Simulation summary

Compound; Symmetry; Case; experiment; Theory; Remark; net magnetization [μ_B/atom]
rhombohedral Co3Ni intermetallic; R-3m, No. 166; -1.5% biaxial strain in the (0001) plane; -; DFT (PBEsol); -; 1.40
orthorhombic scandium iron carbide (ScFeC2); Amm2, No. 38; on the lattice of ErFeC2; -; DFT (PBEsol); doubtful; 0.18
tetragonal MnFe3Co intermetallic; I4mm, No. 107; on the lattice of MnFe3Pt; -; vdW-DF-C09; -; 2.18
ilmenite NiTiO3; R-3; +2% uniaxial strain along [0001]; unstrained NiTiO3 (R-3): saturation moment per atom 0.446 μB (in a saturating field, 1.5 K, pulsed-field magnetisation); DFT (PBEsol); -; 0.40
tetragonal FeCs2BrF6; I4/mmm, No. 139; -2.4% uniaxial strain along [110]; -; LDA+U; -; 0.50
SrVI4; P2/m; -; -; DFT-LDA; -; 0.50
Li4NiN2; Immm; -; -; HSE06 hybrid DFT; not the ground state; 0.29
cubic MnFe15 intermetallic; Pm-3m, No. 221; -; -; AM05; -; 2.08
orthorhombic PuAl2 intermetallic; Cmmm, No. 65; -; -; PBEsol+SOC; -; 0.00
CoV; Pm-3m; -; -; HSE06 hybrid DFT; -; 1.00
trigonal Co3PtNi2 intermetallic; P3m1, No. 156; -; -; r2SCAN meta-GGA; -; 1.20
cubic perovskite NiAgF3; Pm-3m, No. 221; -; -; mBJ; -; 0.00
hexagonal MnCaPH; P63mc, No. 186; on the lattice of CaZnPH; -; HSE06 hybrid DFT; -; 1.25
cubic ReNiSn intermetallic; P-43m, No. 215; at 5 GPa; -; DFT (PBEsol); -; 0.04
orthorhombic ordered VSi0.5Ge0.5; Pmc21, No. 26; -; -; r2SCAN meta-GGA; -; 0.50
Y2Co5P2; P4/mmm; +3% biaxial strain in the (001) plane; -; HSE06 hybrid DFT; -; 0.65